{"compound": "CdZn(OH)4", "space_group": "Pm", "method": "HSE06", "calculated band gap [eV]": 3.8}
{"compound": "CdMnO6V2", "space_group": "Amm2", "method": "r2SCAN+U", "atomic volume [Å^3/atom]": 16}
{"compound": "BaF2", "space_group": "Cmc21", "method": "r2SCAN+rVV10", "atomic volume [Å^3/atom]": 17, "measured": "BaF2 (Fm-3m): volume = 19.86 Å³/atom (diffraction)"}
{"compound": "F5MoRb2", "space_group": "P4/mmm", "method": "r2SCAN", "atomic volume [Å^3/atom]": 20}